Simulation summary

ordered Hf0.875Zr0.125Si in C2, #5 by PET-OMat-S (machine-learned potential) => atomic volume 17 Å3/atom
marcasite-type RuTe2 by PBE => atomic volume 23 Å3/atom; vs experiment: volume = 22.66 Å³/atom (diffraction)
ZrWO5 in Pm, #6 by PBEsol => atomic volume 14 Å3/atom
Pt3Li3ZnGe in Pmm2, #25 by PBEsol => atomic volume 14 Å3/atom